| Compound | Space group | Theory | Result |
|---|---|---|---|
| EuB₂O₃F₂ | P31m | the Hubbard-I limit (on PBEsol, with multiplets scaled to measurement) | valency of the f-element ion within the Hubbard-I approximation 2 |
| EuBeSiO₄ | I4̄ | the Hubbard-I limit (on PBEsol, with multiplets scaled to measurement) | valency of the f-element ion within the Hubbard-I approximation 2 |
| GdPtCu₂Zn₂ | Imm2 | the Hubbard-I limit (on PBEsol, with multiplets scaled to measurement) | valency of the f-element ion within the Hubbard-I approximation 3; VB → f electron transfer energy in the Hubbard-I limit 5.4 eV |
| TmIn₂Sn | P4/mmm | the Hubbard-I limit (on PBEsol, with multiplets scaled to measurement) | valency of the f-element ion within the Hubbard-I approximation 3; VB → f electron transfer energy in the Hubbard-I limit 1.2 eV |